| Crystal | Space group | Case | experimental value | Method | Remark | Result |
|---|---|---|---|---|---|---|
| Ta<sub>2</sub>MgN<sub>3</sub> | No. 193 | - | - | r2SCAN | - | volume per atom 10.2 Å3/atom |
| NaV2O4 | C2/c | - | volume 11.58 Å³/atom (293 K, diffraction) | r2SCAN+U | - | volume per atom 11.9 Å3/atom |
| MnFe4Ga | P-3m1 | (11-20) surface | - | r2SCAN | - | WF 4.55 eV |
| TiTa8 | I4/mmm | - | - | r2SCAN | the magnetic order is undecided | magnetization M 0.00 μB per atom |